Formula	Space group	experiment	Method	Remark	Result
tetragonal CdHfN2	I41/amd, #141	-	WC	-	shear modulus (Hill average) 93.19 GPa; Young's modulus (Hill average) 240.6 GPa; elastic constant C11 349.2 GPa; elastic constant C12 175.9 GPa; elastic constant C13 133.1 GPa
tetragonal MgFePd6	I4mm, #107	-	PET-OMat-S (machine-learned potential)	-	shear modulus (Hill average) 50.64 GPa; Young's modulus (Hill average) 135.2 GPa; elastic constant C11 173.2 GPa; elastic constant C12 114.2 GPa; elastic constant C13 120.7 GPa; elastic constant C33 175.5 GPa
tetragonal TaTi5Fe4Cu2	I4/mmm, #139	-	MACE-MPA-0 (machine-learned potential)	-	shear modulus (Hill average) 58.94 GPa; Young's modulus (Hill average) 156.6 GPa; elastic constant C11 243.5 GPa; elastic constant C12 103.9 GPa; elastic constant C13 123.1 GPa; elastic constant C33 188.9 GPa
anatase-type SnO2	I41/amd, #141	SnO2 (P42/mnm): shear modulus = 101.8 GPa (single crystal, average of measured elastic constants), Young's modulus = 263 GPa (298 K), Poisson's ratio = 0.29 (single crystal, Voigt-Reuss-Hill average of ultrasonic elastic constants), longitudinal speed of sound = 7.05 km/s	GGA-PBEsol	-	shear modulus (Hill average) 49.67 GPa; Young's modulus (Hill average) 134.4 GPa; energy relative to the Pbca structure 17.20 meV/atom; Poisson's ratio (Hill average) 0.353; longitudinal speed of sound in a polycrystal 6.008 km/s
tetragonal ordered LaSe0.8S0.2	I4/mmm, #139	-	PET-OMAD-S (machine-learned potential)	-	shear modulus (Hill average) 18.60 GPa; Young's modulus (Hill average) 51.78 GPa; elastic constant C11 104.6 GPa; elastic constant C12 98.68 GPa; elastic constant C13 32.20 GPa; elastic constant C33 182.9 GPa
CsCl-type PuTe	-	-	HSE06	doubtful	shear modulus (Hill average) 10.99 GPa; Young's modulus (Hill average) 29.99 GPa; elastic constant C11 42.50 GPa; elastic constant C12 34.16 GPa; elastic constant C44 20.53 GPa; Poisson's ratio (Hill average) 0.365
triclinic ordered SrHf0.5Zr0.5P2	P-1, #2	-	MACE-MPA-0 (machine-learned potential)	-	shear modulus (Hill average) 49.03 GPa; Young's modulus (Hill average) 121.8 GPa; highest zone-centre vibration of the computed cell 320.1 cm⁻¹; energy relative to the P2/m order with 46% unlike pairs 169.7 meV/atom; Poisson's ratio (Hill average) 0.242; longitudinal speed of sound in a polycrystal 5.296 km/s
rhombohedral B2AsN	R3m, #160	-	GGA-PBEsol	doubtful: the cell is unstable against strain in DFT	shear modulus (Hill average) 82.88 GPa; Young's modulus (Hill average) 217.2 GPa; elastic constant C11 261.4 GPa; elastic constant C12 170.1 GPa; elastic constant C13 88.26 GPa; elastic constant C33 529.2 GPa
monoclinic Co3Cu7	C2/m, #12	-	EAM (force field)	-	shear modulus (Hill average) 56.91 GPa; Young's modulus (Hill average) 148.6 GPa; Poisson's ratio (Hill average) 0.305; longitudinal speed of sound in a polycrystal 4.779 km/s; transverse speed of sound in a polycrystal 2.530 km/s; elastic Debye temperature 371.8 K
Au2AgSn	P4/mmm	-	MACE-MPA-0 (machine-learned potential)	-	shear modulus (Hill average) 12.55 GPa; Young's modulus (Hill average) 35.86 GPa; elastic constant C11 85.16 GPa; elastic constant C12 78.59 GPa; elastic constant C13 77.45 GPa; elastic constant C33 128.5 GPa
tetragonal LaMn2Sn2	I4/mmm, #139	-	PET-OMat-S (machine-learned potential)	-	shear modulus (Hill average) 23.79 GPa; Young's modulus (Hill average) 62.10 GPa; Poisson's ratio (Hill average) 0.305; longitudinal speed of sound in a polycrystal 3.515 km/s; transverse speed of sound in a polycrystal 1.861 km/s; elastic Debye temperature 216.2 K
tetragonal MnFeNi6	P4/mmm, #123	-	MEAM (force field)	-	shear modulus (Hill average) 81.32 GPa; Young's modulus (Hill average) 212.3 GPa; elastic constant C11 256.1 GPa; elastic constant C12 143.9 GPa; elastic constant C13 142.6 GPa; elastic constant C33 262.9 GPa